{"formula": "Mg2SSe", "sg": "P4/mmm", "case": "(110) surface, 13.3 Å film", "xc": "r²SCAN+rVV10", "ionization energy [eV]": 5.7}
{"formula": "PdF4 (palladium tetrafluoride)", "sg": "I41md", "case": "(100)-oriented surface, 6.6 Å film", "xc": "DFT (PBEsol)", "ionization energy [eV]": 8.9}
{"formula": "Cd2ZnSeTe2", "sg": "Imm2", "case": "(010)-oriented surface, 6.6 Å film", "xc": "DFT (PBEsol)", "ionization energy [eV]": 5.2}
{"formula": "Ge2SiN4", "sg": "P21/m", "case": "(010) surface, 6.1 Å film", "xc": "DFT (PBE)", "ionization energy [eV]": 6.2}
{"formula": "CdI2-type hafnium diselenide", "case": "two-dimensional (2D) nanosheet, 4 layers", "xc": "DFT (PBE)", "ionization energy [eV]": 5.4}
{"formula": "Cd2Be2S3Te", "sg": "P3m1", "case": "(11-20)-oriented surface, 9.8 Å film", "xc": "DFT (PBE)", "ionization energy [eV]": 5.1}
{"formula": "SiGe", "sg": "P63/mmc", "case": "(0001)-oriented surface, 19.3 Å film, hydrogen-capped", "xc": "DFT (PBEsol)", "ionization energy [eV]": 4.4}
{"formula": "vacancy-ordered double perovskite potassium hexabromoplatinate(IV)", "case": "(111)-oriented surface, 12.2 Å film", "xc": "DFT (PBE)", "ionization energy [eV]": 6.3}
{"formula": "K3P (potassium phosphide)", "sg": "P63/mmc", "case": "(0001)-oriented surface, 20.3 Å film", "xc": "revPBE+D3(BJ)", "ionization energy [eV]": 1.9}
{"formula": "CdSe", "case": "(10-10) film, about 15 Å thick, with S for the outermost Se", "xc": "DFT (PBEsol)", "ionization energy [eV]": 5.8}
{"formula": "MoTe4Br", "sg": "P-1", "case": "sheet, 1 layer", "xc": "HSE06@PBE", "ionization energy [eV]": 5.3}
{"formula": "bridgmanite (MgSiO3)", "sg": "Pnma", "case": "(100) surface, 4.9 Å film", "xc": "DFT (PBEsol)", "ionization energy [eV]": 6.0}
{"formula": "Cu2SnS3 (dicopper tin trisulfide)", "sg": "Cc", "case": "(010)-oriented surface, 16.9 Å film", "xc": "DFT (PBE)", "ionization energy [eV]": 4.8, "experiment": "Cu2SnS3 (Cc): ionisation energy 5.18 eV (powder, photoemission yield spectroscopy)"}
{"formula": "Al3NPAs", "sg": "P3m1", "case": "(11-20)-oriented surface, 3.7 Å film", "xc": "DFT-LDA", "ionization energy [eV]": 5.7}
{"formula": "WSeS", "sg": "P-3m1", "case": "sheet, 5 layers", "xc": "optB88-vdW", "remark": "doubtful", "ionization energy [eV]": 4.7}
{"formula": "ZrTi2Se6", "case": "two-dimensional (2D) nanosheet", "xc": "r2SCAN meta-GGA", "ionization energy [eV]": 5.6}
{"formula": "ScN", "case": "(001) film, about 9 Å thick, with In for the outermost Sc", "xc": "TPSS", "ionization energy [eV]": 3.9}
{"formula": "rock-salt magnesium oxide", "case": "(110)-oriented surface, 6.0 Å film", "xc": "r2SCAN meta-GGA", "ionization energy [eV]": 4.9, "experiment": "MgO (Fm-3m): ionisation energy 9.1 eV (UPS)"}
{"formula": "wurtzite cadmium telluride", "sg": "P63mc", "case": "(10-10)-oriented surface, 8.1 Å film", "xc": "revPBE", "ionization energy [eV]": 5.3, "experiment": "CdTe (F-43m): ionisation energy 5.72 eV"}
{"formula": "Bi2Te3 (bismuth telluride)", "case": "two-dimensional (2D) nanosheet", "xc": "DFT (PBEsol)", "ionization energy [eV]": 5.4}
{"formula": "SnGeSSe", "sg": "Pmc21", "case": "(110) surface, 5.8 Å film", "xc": "DFT (PBE)", "ionization energy [eV]": 4.7}
{"formula": "trigonal yttrium oxyfluoride", "case": "(0001)-oriented surface, 18.8 Å film", "xc": "DFT (PBEsol)", "ionization energy [eV]": 6.4}
{"formula": "chalcopyrite copper indium diselenide", "case": "(110)-oriented surface, 8.2 Å film", "xc": "DFT-LDA", "ionization energy [eV]": 5.2, "experiment": "CuInSe2 (I-42d): ionisation energy 5.65 eV (single crystal, (011) face, photoelectron spectroscopy)"}
{"formula": "Sn2SeTe", "sg": "C2/m", "case": "two-dimensional (2D) nanosheet, 2 layers", "xc": "rev-vdW-DF2", "ionization energy [eV]": 4.4}
{"formula": "SnGe3", "sg": "P3m1", "case": "(11-20)-oriented surface, 8.3 Å film, hydrogen-capped", "xc": "PBEsol+D3(BJ)", "ionization energy [eV]": 4.6}
{"formula": "HfTiO4 (hafnium titanate)", "sg": "P21212", "case": "(010)-oriented surface, 7.6 Å film", "xc": "TPSS", "ionization energy [eV]": 6.5}
{"formula": "GaTaC2", "sg": "R3m", "case": "(11-20)-oriented surface, 8.6 Å film", "xc": "PBE0@PBE", "ionization energy [eV]": 5.0}
{"formula": "NaBiCl4 (sodium tetrachlorobismuthate)", "sg": "C2/m", "case": "two-dimensional (2D) nanosheet, 1 layer", "xc": "PBE+D3(BJ)", "ionization energy [eV]": 7.6}
{"formula": "SiGeO4", "sg": "Cmmm", "case": "(010)-oriented surface, 9.3 Å film", "xc": "HSE06@PBE", "ionization energy [eV]": 8.9}
{"formula": "3R-MoSSe", "case": "two-dimensional (2D) nanosheet, 1 layer", "xc": "PBE+rVV10L", "remark": "doubtful", "ionization energy [eV]": 6.0}
{"formula": "Cd2SeTe", "sg": "P3m1", "case": "(11-20)-oriented surface, 4.5 Å film", "xc": "revPBE", "ionization energy [eV]": 5.7}
{"formula": "Ga3P2Sb", "sg": "Imm2", "case": "(010)-oriented surface, 12.2 Å film", "xc": "DFT (PBE)", "ionization energy [eV]": 4.5}